Relaxed structures from a DFT study of Ru on Ti's site in BaTiO3 (R3m)

They can include metastable forms and reference structures, such as a clean host or a free molecule. Learned potentials proposed many of the starting structures, and made any amorphous part.

A periodic cell (Ba12O36RuTi11, charge +2, net moment 2 μB), relaxed in HSE06 with forces of up to 0.18 eV/Å left:
60
Lattice="-5.6797 6.5584 -4.6628 2.8399 8.198 4.6628 5.6797 6.5584 -4.6628" pbc="T T T"
Ba 0.003 13.114 -9.296
Ba -0.009 9.857 -7.007
O -2.841 9.807 -6.887
O 2.845 9.768 -6.861
O -0.003 14.68 -6.869
O 1.446 17.245 -6.893
O -1.322 12.344 -6.816
O 1.331 12.345 -6.819
Ti 2.862 8.282 -5.845
Ru 0.002 13.138 -5.782
Ba 2.844 11.505 -4.66
O 2.841 6.512 -4.551
O 1.407 9.011 -4.585
O 4.265 9.017 -4.592
O 0.012 11.431 -4.561
O -1.338 13.875 -4.639
O 1.337 13.884 -4.645
O 4.2 13.967 -4.555
O -2.837 6.528 -4.543
O -1.367 9.036 -4.547
O 2.826 16.341 -4.542
Ti -0.007 9.803 -3.606
Ti 5.692 9.875 -3.621
Ti 2.986 14.849 -3.499
Ba -2.849 8.216 -2.328
Ba 2.849 8.195 -2.315
Ba -0.002 13.118 -2.334
Ba 5.682 13.115 -2.332
O 4.26 15.575 -2.27
O -1.393 5.762 -2.218
O 1.385 5.764 -2.219
O 0.005 8.173 -2.235
O -1.461 10.685 -2.217
O 1.465 10.663 -2.231
O 4.229 10.664 -2.245
O -2.827 13.088 -2.225
O 2.828 13.073 -2.244
O -1.38 15.582 -2.231
O 1.378 15.586 -2.239
Ti 0.001 6.561 -1.302
Ti -2.843 11.495 -1.29
Ti 2.842 11.476 -1.319
Ti -0.003 16.388 -1.301
Ba 2.839 4.916 -0.002
Ba 5.682 9.833 -0.013
Ba 0.001 9.87 -0.031
Ba 2.844 14.757 -0.017
O 1.367 2.49 0.112
O -0.01 4.871 0.107
O 1.48 7.399 0.123
O 2.859 9.772 0.123
O -1.373 12.329 0.148
O 1.392 12.315 0.101
O 4.292 12.308 0.087
O 7.065 12.325 0.124
Ti 0.048 13.127 1.018
Ti 5.64 13.09 1.016
Ti 2.701 8.28 1.168
Ba 2.855 11.492 2.318
O 1.418 9.016 2.403

A periodic cell (Ba12O36RuTi11, charge +1, net moment 3 μB), relaxed in HSE06 with forces of up to 0.19 eV/Å left:
60
Lattice="-5.6797 6.5584 -4.6628 2.8399 8.198 4.6628 5.6797 6.5584 -4.6628" pbc="T T T"
Ba 0.004 13.113 -9.301
Ba -0.002 9.851 -6.997
O -2.845 9.812 -6.881
O 2.845 9.787 -6.872
O 0.001 14.696 -6.852
O 1.449 17.242 -6.885
O -1.358 12.335 -6.847
O 1.367 12.331 -6.846
Ru 0.005 13.116 -5.789
Ba -2.832 11.474 -4.67
Ba 2.833 11.478 -4.666
Ba 0.007 16.391 -4.672
O 2.839 6.521 -4.552
O 1.378 9.04 -4.561
O 4.292 9.033 -4.56
O 0.003 11.483 -4.572
O -1.421 13.942 -4.568
O 1.424 13.941 -4.571
O 4.219 13.971 -4.558
O -2.836 6.522 -4.541
O -1.372 9.052 -4.543
O 2.837 16.348 -4.546
Ti 0 9.773 -3.577
Ti 5.678 9.867 -3.629
Ti 2.89 14.787 -3.584
Ba -2.859 8.198 -2.337
Ba 2.858 8.189 -2.339
Ba 0.001 13.117 -2.334
Ba 5.683 13.117 -2.343
O -1.383 5.767 -2.218
O 1.38 5.775 -2.222
O 0 8.194 -2.248
O -1.456 10.687 -2.221
O 1.462 10.674 -2.223
O 4.233 10.671 -2.23
O -2.839 13.085 -2.218
O 2.842 13.073 -2.225
O -1.383 15.599 -2.214
O 1.381 15.602 -2.219
O 4.281 15.582 -2.245
Ti -0.002 6.545 -1.298
Ti -2.842 11.485 -1.291
Ti 2.844 11.468 -1.305
Ti -0.006 16.391 -1.289
Ti 5.693 16.399 -1.277
Ba 0 9.849 -0.021
Ba 2.841 14.748 -0.029
O 1.375 2.492 0.122
O -0.003 4.895 0.096
O 1.466 7.407 0.114
O 2.849 9.789 0.118
O -1.38 12.32 0.126
O 1.386 12.317 0.11
O 4.3 12.314 0.107
O 7.064 12.321 0.119
Ti 0.021 13.107 1.03
Ti 5.661 13.093 1.032
Ti 2.804 8.215 1.074
Ba 2.845 11.471 2.317
O 1.396 9.03 2.424

A periodic cell (Ba12O36RuTi11, net moment 2 μB), relaxed in HSE06 with forces of up to 0.22 eV/Å left:
60
Lattice="-5.6797 6.5584 -4.6628 2.8399 8.198 4.6628 5.6797 6.5584 -4.6628" pbc="T T T"
Ba -0.006 13.125 -9.284
Ba 0.009 9.862 -6.987
O -2.831 9.821 -6.887
O 2.838 9.761 -6.873
O 1.464 12.296 -6.941
O 0.019 14.796 -6.946
O 1.458 17.255 -6.881
O -1.336 12.344 -6.847
Ru 0.015 13.121 -5.792
Ba -2.845 11.468 -4.657
Ba 2.845 11.469 -4.675
O -2.829 6.531 -4.578
O 1.391 9.014 -4.552
O 4.29 9.035 -4.569
O 0.022 11.434 -4.557
O 1.419 13.94 -4.59
O 2.839 6.511 -4.538
O -1.375 9.04 -4.546
O 4.207 13.965 -4.546
O 2.84 16.352 -4.542
O 1.387 18.878 -4.54
Ti 0.005 9.803 -3.598
Ti 5.686 9.789 -3.589
Ti 2.878 14.787 -3.575
Ba 5.683 13.1 -2.352
Ba -2.864 8.196 -2.336
Ba 2.863 8.193 -2.338
Ba 0.003 13.118 -2.326
O -1.364 5.763 -2.219
O 1.4 5.759 -2.214
O 0.007 8.17 -2.222
O -1.451 10.687 -2.219
O 1.444 10.672 -2.219
O 4.208 10.694 -2.219
O -2.828 13.091 -2.213
O 2.819 13.085 -2.221
O -1.385 15.607 -2.224
O 1.38 15.604 -2.236
O 4.27 15.568 -2.241
Ti 0.01 6.533 -1.273
Ti -2.837 11.488 -1.287
Ti 2.812 11.473 -1.284
Ti -0.011 16.397 -1.289
Ti 5.684 16.388 -1.269
Ba 0.007 9.85 -0.013
Ba 5.684 9.833 -0.031
Ba 2.83 14.753 -0.014
O 1.398 2.499 0.084
O 0 4.893 0.11
O 1.465 7.405 0.12
O 4.235 7.418 0.103
O 2.833 9.809 0.12
O -1.391 12.317 0.104
O 1.376 12.326 0.119
O 4.293 12.315 0.108
Ti 5.652 13.089 1.041
Ti 2.823 8.207 1.067
Ti -0.042 13.148 1.067
Ba 2.822 11.473 2.33
O 1.382 9.021 2.44

A periodic cell (Ba12O36RuTi11, charge -1, net moment 1 μB), relaxed in HSE06 with forces of up to 0.21 eV/Å left:
60
Lattice="-5.6797 6.5584 -4.6628 2.8399 8.198 4.6628 5.6797 6.5584 -4.6628" pbc="T T T"
Ba -0.013 13.14 -9.227
O 1.451 12.274 -6.998
Ba 0 9.827 -6.878
Ru -0.005 13.127 -5.776
Ti -2.841 8.185 -5.625
Ti 2.824 8.188 -5.642
O -2.848 6.586 -4.679
O -4.217 8.994 -4.685
O -1.461 8.978 -4.664
O 1.466 8.975 -4.679
O 4.217 8.995 -4.705
O 2.831 16.46 -4.677
O 1.446 18.849 -4.667
Ba 0.01 6.574 -4.563
O 0.001 11.387 -4.554
Ba -2.828 11.499 -4.578
Ba 2.826 11.494 -4.57
O 1.451 13.953 -4.608
Ba -0.009 16.368 -4.587
Ti -2.843 4.922 -3.31
Ti 2.818 4.891 -3.316
Ti -0.012 9.939 -3.344
Ti 5.679 9.902 -3.323
Ti 2.783 14.731 -3.323
O -1.472 5.71 -2.36
O 1.462 5.704 -2.353
O 5.677 8.294 -2.36
O 4.291 10.67 -2.358
O 4.221 15.561 -2.359
O 4.226 5.71 -2.339
O 0.004 8.163 -2.308
O -1.384 10.614 -2.312
O 1.41 10.632 -2.305
Ba -0.007 13.124 -2.285
Ba 5.668 13.14 -2.252
O 2.842 13.155 -2.325
O 1.442 15.563 -2.331
Ba -0.005 3.278 -2.225
Ba -2.849 8.218 -2.215
Ba 2.846 8.207 -2.232
Ti 0.003 6.63 -1.01
Ti -2.851 11.504 -0.961
Ti 2.821 11.477 -0.974
O 0 4.926 -0.019
O -1.385 7.349 -0.015
O 1.385 7.347 -0.023
O 4.231 7.391 0.045
O 2.844 9.902 -0.021
O -1.46 12.3 -0.016
O 1.452 12.29 -0.018
O 4.248 12.294 0.002
O 5.69 14.788 -0.03
Ba -0.012 9.834 0.103
Ti 2.891 8.17 1.344
O 1.397 4.113 2.31
O 2.838 6.58 2.339
O 1.475 8.987 2.288
O 4.233 8.998 2.326
O -0.005 11.515 2.294
O 5.682 11.502 2.305

A periodic cell (Ba12O36RuTi11, charge -2), relaxed in HSE06 with forces of up to 0.14 eV/Å left:
60
Lattice="-5.6797 6.5584 -4.6628 2.8399 8.198 4.6628 5.6797 6.5584 -4.6628" pbc="T T T"
Ba 0.004 13.131 -9.284
Ba -0.001 9.87 -6.971
O 1.504 12.243 -7.017
O -2.847 9.786 -6.905
O 2.852 9.788 -6.9
O 1.468 17.253 -6.903
Ru 0.004 13.116 -5.775
Ba -2.832 11.471 -4.671
O -2.822 6.52 -4.584
O 2.826 6.526 -4.581
Ba -0.002 6.554 -4.643
O -1.402 9.019 -4.552
O 1.402 9.017 -4.553
O 4.276 9.053 -4.586
Ba 2.836 11.482 -4.646
O 2.84 16.395 -4.554
O 0.005 11.385 -4.542
O 1.485 13.993 -4.544
O 4.223 13.98 -4.548
Ti 0.031 9.833 -3.556
Ti 2.828 14.772 -3.59
Ti 5.65 9.758 -3.512
O 4.181 5.684 -2.352
O 5.677 8.298 -2.352
Ba 0.003 3.283 -2.334
Ba -2.857 8.184 -2.332
Ba 2.855 8.203 -2.311
O 4.232 10.69 -2.256
Ba 0.012 13.111 -2.322
Ba 5.673 13.102 -2.33
O -1.378 5.755 -2.232
O 1.381 5.755 -2.236
O 0.001 8.163 -2.214
O -1.458 10.671 -2.228
O 1.442 10.658 -2.238
O -2.829 13.092 -2.208
O 2.834 13.101 -2.233
O -1.388 15.588 -2.206
O 1.397 15.61 -2.225
O 4.29 15.608 -2.221
Ti -2.839 11.475 -1.256
Ti 5.681 16.394 -1.264
Ti 0.001 6.497 -1.229
Ti 2.84 11.549 -1.179
Ti 0.001 16.409 -1.242
Ba 0.019 9.841 -0.014
Ba 5.664 9.843 -0.016
O 1.408 2.498 0.073
O -0.002 4.956 0.065
O 1.457 7.4 0.124
O 4.2 7.413 0.128
O 2.844 9.793 0.118
O -1.384 12.297 0.076
O 1.435 12.281 0.059
O 4.247 12.277 0.059
O 7.067 12.298 0.073
Ti 2.853 8.187 1.083
Ti -0.09 13.16 1.131
Ti 5.773 13.168 1.127
O 1.388 9.03 2.457

A periodic cell (Ba12O36RuTi11, charge +4), relaxed in DD-RSH-CAM:
60
Lattice="-5.6797 6.5584 -4.6628 2.8399 8.198 4.6628 5.6797 6.5584 -4.6628" pbc="T T T"
O -2.845 9.798 -6.881
O 1.432 17.229 -6.918
O 2.847 9.79 -6.847
O -1.291 12.367 -6.796
O 1.289 12.371 -6.796
O -0.013 14.596 -6.81
Ti 2.846 8.354 -5.764
Ru -0.004 13.114 -5.769
Ba -2.843 11.451 -4.651
O 0.012 11.618 -4.699
O -1.286 13.837 -4.69
O 1.279 13.868 -4.709
O 1.429 9.03 -4.59
O 4.253 9.029 -4.587
Ba 2.847 11.513 -4.642
O 4.195 13.976 -4.559
O 2.821 16.331 -4.552
O -2.836 6.516 -4.53
O 2.845 6.499 -4.528
O -1.328 9.08 -4.529
Ti 5.694 9.952 -3.636
Ti 3.04 14.876 -3.456
Ti -0.024 9.657 -3.427
Ba -2.84 8.213 -2.321
O 0.012 8.216 -2.277
Ba 2.832 8.2 -2.296
O -1.427 10.67 -2.257
O 1.458 10.674 -2.269
O 4.233 10.658 -2.266
Ba -0.003 13.119 -2.312
O 2.825 13.063 -2.267
Ba 5.69 13.136 -2.327
O 4.254 15.583 -2.274
Ba 2.827 18.025 -2.336
O -1.377 5.774 -2.217
O 1.37 5.774 -2.218
O -2.818 13.048 -2.22
O -1.375 15.572 -2.233
O 1.372 15.586 -2.237
Ti 0.002 6.486 -1.264
Ti -2.848 11.482 -1.291
Ti 2.846 11.475 -1.338
Ti -0.004 16.371 -1.313
Ba -0.002 9.873 0.002
Ba 5.683 9.862 0.008
Ba -2.838 14.746 -0.006
Ba 2.842 14.74 -0.023
O 1.328 2.505 0.147
O -0.01 4.921 0.062
O 1.491 7.396 0.119
O 2.865 9.751 0.11
O -1.365 12.323 0.137
O 1.398 12.307 0.075
O 4.288 12.3 0.062
O 7.063 12.314 0.113
Ti 0.072 13.093 0.989
Ti 5.62 13.067 0.987
Ti 2.648 8.313 1.208
Ba 2.861 11.471 2.307
O 1.431 9.017 2.396

A periodic cell (Ba12O36RuTi11, charge +4), relaxed in DD-RSH-CAM with forces of up to 0.11 eV/Å left:
60
Lattice="-5.6797 6.5584 -4.6628 2.8399 8.198 4.6628 5.6797 6.5584 -4.6628" pbc="T T T"
O -2.849 9.796 -6.872
O 2.841 9.786 -6.852
O -0.011 14.699 -6.884
O 1.433 17.245 -6.921
O 1.306 12.349 -6.81
O -1.305 12.376 -6.837
Ti 2.839 8.358 -5.752
Ru -0.002 13.134 -5.787
Ba 2.872 11.514 -4.652
O -1.3 13.837 -4.678
O 1.298 13.89 -4.703
O 1.437 9.007 -4.582
O 4.249 9.037 -4.604
O 0.016 11.524 -4.632
O 4.199 13.972 -4.559
O 2.823 16.337 -4.551
O -2.826 6.525 -4.533
O 2.843 6.497 -4.54
O -1.308 9.119 -4.535
Ti 5.686 9.949 -3.629
Ti 3.029 14.868 -3.469
Ti -0.011 9.643 -3.396
Ba 2.832 18.011 -2.364
Ba -2.814 8.212 -2.305
O 0.011 8.204 -2.265
Ba 2.813 8.183 -2.298
O 4.237 10.638 -2.262
O 1.445 10.68 -2.287
O 2.829 13.047 -2.261
Ba -0.011 13.144 -2.284
Ba 5.687 13.149 -2.322
O 4.242 15.573 -2.28
O -1.373 5.769 -2.214
O 1.368 5.773 -2.218
O -1.426 10.662 -2.24
O -2.815 13.051 -2.227
O -1.371 15.58 -2.229
O 1.371 15.586 -2.23
Ti 0.004 6.476 -1.252
Ti -2.848 11.478 -1.298
Ti 2.845 11.47 -1.334
Ti -0.002 16.372 -1.307
Ba 2.81 4.903 0.011
Ba -0.006 9.874 0.019
Ba 5.69 9.879 0.036
Ba 2.846 14.733 -0.024
O -0.009 4.923 0.063
O 1.48 7.395 0.115
O 2.857 9.753 0.098
O -1.36 12.331 0.131
O 1.395 12.307 0.077
O 4.288 12.301 0.063
O 7.06 12.313 0.107
O 1.317 2.485 0.175
Ti 0.064 13.101 0.999
Ti 5.628 13.077 0.99
Ti 2.648 8.308 1.198
Ba 2.861 11.469 2.297
O 1.433 9.015 2.385
Ba 2.832 8.173 4.635
